Computed values

Calculations on the (100) surface of SrPt₂SnAs [#11] (d_slab = 9.1 Å) with DFT (LDA) yield a density of states within about 0.2 eV of the Fermi level of 0.548 states/eV per atom.
Calculations on a neutral missing Ru atom (Va_Ru) (14-fold site) in VRu₃Si₂ [#123] (simulation box of 24 atoms) with DFT-r2SCAN (remark: doubtful: the result may have an error that comes from the set-up or the analysis) yield a mean outward shift of the defect site's first shell of neighbours of -0.054 Å.
Calculations on the (110) surface of Hf5Ru4Zn [P4/mmm] (9.1 Å film) with DFT-PBEsol yield a surface energy of 2.33 J/m2.
Calculations on Co substituting for Ni in Nb6NiAu [Pm-3] (1 in 4) with HSE12s yield a density of states within about 0.4 eV of the Fermi level of 0.948 states/eV per atom.
With rev-vdW-DF2, we obtain for a neutral Au antisite on the Al site (Au_Al) in Hf₃Au₂Al [#227] (simulation box of 24 atoms) a computed gap between filled and empty levels of 0.000 eV.
With DFT-r2SCAN, we obtain for a Na-on-Li substitution (Na_Li) (site 2 of 2) in wurtz-kesterite Li₂CoSnS₄ (on 1 of 8 sublattice sites) a lattice constant a of 6.397 Å, a lattice constant b of 6.727 Å, a lattice constant c of 10.30 Å, a mean distance from the doped site to its 4 nearest neighbours of 2.673 Å and a change in volume per atom of 2.272 %.
Calculations on a sheet of Hf3TiSe8 [P2/m] (2 layers) with HSE06+D3 yield a computed smallest direct gap of 0.803 eV.
With r2SCAN+rVV10, we obtain for Sc2ZrTi3Nb2C8 [C2/m] a computed band gap of 0.00 eV.
With mBEEF, we obtain for a neutral missing Sn atom (v_Sn) in K₂NbSnO₆ [#225] (40-site supercell, all Δμ = 0 relative to the elemental phases) (remark: doubtful: it includes the strain energy of another functional's geometry) a formation energy of 8.49 eV.
With DFT-PBEsol, we obtain for a Pb-on-Tl substitution (Pb_Tl) in KTlI₂ [#166] (on 1 of 7 sublattice sites) a substitution energy of 1.66 eV.
With DFT-PBEsol, we obtain for a Ru-on-vanadium substitution (Ru_V) in MgVO₃ [#63] (on 1 of 6 sublattice sites) a computed gap between filled and empty levels of 0.456 eV.
With DFT-PBEsol, we obtain for TiCuGeSi [#129] a density of states within about 0.2 eV of the Fermi level of 0.503 states/eV per atom, a shear modulus (Hill average) of 90.19 GPa, a Young's modulus (Hill average) of 222.8 GPa, an elastic constant C11 of 241.7 GPa, an elastic constant C12 of 114.2 GPa and an elastic constant C13 of 88.09 GPa.
With DFT-PBEsol, we obtain for a P-on-Te substitution (P_Te) in NiTe (nickel(II) telluride) [#160] (on 1 of 15 sublattice sites) a substitution energy of -0.02 eV.
With PET-OMat-S (machine-learned potential), we obtain for Pd₄Fe₇PtCo₄Ni₄ [#107] a formation energy of -0.05 eV/atom.
Calculations on a Ge-on-Ta substitution (Ge_Ta) in Ta₂Si (ditantalum silicide) [#140] (on 1 of 16 sublattice sites) with DFT-r2SCAN yield a density of states within about 0.4 eV of the Fermi level of 0.527 states/eV per atom.
With DFT-r2SCAN, we obtain for a Ni-on-Ga substitution (Ni_Ga) in GaS (gallium(II) sulfide) [#166] (on 1 of 14 sublattice sites) a computed widest gap near the Fermi level of 1.103 eV and a computed gap between filled and empty levels of 0.000 eV. As measured, GaS (3-layer polytype, R-3m) has a band gap of 2.55 eV (film, room-temperature photoluminescence).
Calculations on the (112̄0) surface of MgPb₂S₂Se [#164] (d_slab = 8.1 Å) with DFT-HSE06 yield an electron affinity of 2.97 eV.
Calculations on a neutral missing W atom (v_W) in BaSrCoWO₆ [#216] (40-site supercell, all Δμ = 0 relative to the elemental phases) with DFT-r2SCAN (remark: not the ground state; doubtful: the run may have ended in a false, metastable or unconverged electronic or spin state) yield a formation energy of 7.77 eV.
Calculations on a neutral vanadium antisite on the Nb site (site 2 of 2) in VNbO₄ [#8] (simulation box of 36 atoms) with DFT-r2SCAN yield a density of states within about 0.4 eV of the Fermi level of 0.160 states/eV per atom, a spin polarisation near the Fermi level of 86.96 %, a net spin moment of the cell of 12 μB and a largest spin moment on one atom of 1.541 μB.
With optPBE-vdW, we obtain for Co₂Cu₅ [#166] (remark: doubtful: it includes the strain energy of another functional's geometry) a formation energy of 0.05 eV/atom.
With DFT-r2SCAN, we obtain for an Ag-on-Ta substitution (Ag_Ta) (site 1 of 2) in SrTa₄O₁₁ [#182] (on 1 of 8 sublattice sites) a lattice constant a of 6.253 Å, a lattice constant c of 12.33 Å, a mean distance from the doped site to its 6 nearest neighbours of 1.998 Å and a change in volume per atom of -0.503 %.
With HSE03, we obtain for the (110) surface of ScAg₄ [#87] (d_slab = 13.8 Å) a density of states within about 0.2 eV of the Fermi level of 0.473 states/eV per atom.
With DFT-HSE06, we obtain for the (110) surface of Ti₂NbIn [#225] (d_slab = 6.9 Å) a work function of 4.37 eV.
Calculations on the (100) surface of BaAg₂Ge₂ [#139] (d_slab = 9.1 Å) with optPBE-vdW (remark: doubtful: it includes the strain energy of another functional's geometry) yield a surface energy of 0.82 J/m2.
With HSEsol, we obtain for a sheet of InClBr2 [C2] (2 layers) an electron affinity of 4.12 eV.
Calculations on Ag substituting for Pt (next to 10 Pt and 2 W) in WPt8 [I4/mmm] (1 in 24) with DFT-r2SCAN yield a lattice constant a of 8.384 Å, a lattice constant c of 3.925 Å, a mean distance from the doped site to its 12 nearest neighbours of 2.789 Å and a change in volume per atom of 0.365 %.
Calculations on LaIr₂PdAl₄ [#166] with DFT-HSE06 yield a computed band gap of 0.00 eV.
Calculations on V₂Sn₂S₃Se₅ [#8] with HSE06+D3(BJ) yield a net magnetic moment of 0.17 μB/atom.
With r2SCAN+D3(BJ), we obtain for a neutral Se vacancy (site 2 of 3) in Hf2Se3Te [C2/m] (24-atom cell, from the pure elements) a formation energy of 4.46 eV.
Calculations on a neutral Ac interstitial (Acᵢ) in LiAcSbH [#156] (32-site supercell, all Δμ = 0 relative to the elemental phases) with DFT-r2SCAN yield a formation energy of 6.67 eV.
With DFT-PBEsol, we obtain for the (110) surface of tetragonal silver gallium sulfide (d_slab = 8.0 Å) an electron affinity of 4.21 eV.
With DFT-r2SCAN, we obtain for an Y-on-Ba substitution (Y_Ba) in BaPd₂InAl [#67] (on 1 of 6 sublattice sites) a density of states within about 0.4 eV of the Fermi level of 0.504 states/eV per atom.